DFT results

MACE-MPA-0 (machine-learned potential) run on Au₂HgSnS₂Te₂ (space group Fmm2) (remark: without LO-TO splitting) finished: highest phonon wavenumber at q = 0 (without LO–TO splitting) = 270 cm^-1
DFT (LDA) run on calcium tin bismuth oxide (Ca₂SnBiO₆) (space group R3) finished: DOS within ~0.2 eV of EF = 0.270 states/eV per atom
DFT-PBEsol run on Nb₂Co₇ intermetallic (space group C2/m), at 15 GPa finished: cell length a = 4.438 Å, lattice constant b = 7.794 Å, lattice parameter c = 5.936 Å, theoretical density = 10.07 g/cm³, average nearest-neighbour interatomic distance = 2.327 Å, minimum first-shell coordination distance d_min of Nb = 2.593 Å [measured: Nb2Co7 (C2/m): a = 4.587, b = 8.151, c = 6.222 Å (synchrotron powder X-ray diffraction, on the paper's own axes)]
SevenNet-l3i5 (machine-learned potential) run on lithium uranium oxide (Li₃UO₄) (space group P2/c) finished: formation energy per atom = -2.6 eV/atom